C12H12Na2O14Rb2 (P-1): theory against experiment

### Volume
| source | value | notes |
|---|---|---|
| r2SCAN+rVV10 | 10.66 Å³/atom | calculated |
| measured | 11.22 Å³/atom | 300 K, diffraction |